Calculated properties

- rhombohedral Ti2Hf2C3N (R-3m), +2% biaxial strain in (0001), no Poisson relaxation: PBEsol avg. NN distance rNN 2.231 Å, smallest first-neighbour distance of hafnium 2.233 Å, longest Hf bond length in the first coordination shell 2.310 Å
- monoclinic ordered SnS1.25Se0.75 (Cm), Cm-ordered, unlike-pair fraction 50%: LDA relative energy vs. the Cm ordering with 33% heteroatomic pairs -4.351 meV/atom
- orthorhombic WTa2CN2 (Amm2), +0.8% (100) biaxial strain: PBEsol longest N bond length in the first coordination shell 2.226 Å, εzz (z normal to the (100) plane) -0.286 %
- monoclinic SnMgGe2N4 (Cm), pressurized to 5 GPa: LDA (remark: doubtful) hole effective mass (harmonic mean over directions) 0.777 m_0
- cubic zirconia, pressurized to 16 GPa: PET-OMAD-S (machine-learned potential) (remark: without LO-TO splitting) maximum zone-center phonon frequency (no LO-TO splitting) 613 1/cm; vs experiment: ZrO2 (monoclinic, P21/c) at ambient pressure: highest zone-centre phonon = 753 cm⁻¹ (powder, Raman spectroscopy)
- wurtzite cadmium oxide (P63mc): WC (remark: without LO-TO splitting) maximum zone-center phonon frequency (no LO-TO splitting) 435 1/cm; vs experiment: CdO (rocksalt, Fm-3m): highest zone-centre phonon = 262 cm⁻¹ (infrared measurements)
- RuFe6 (C2/m): PBE (remark: doubtful: it includes the strain energy of another functional's geometry) ΔHf 0.08 eV/atom
- WMoTe4, sheet, -2% biaxial strain in its plane: PBE0@PBE EA 2.94 eV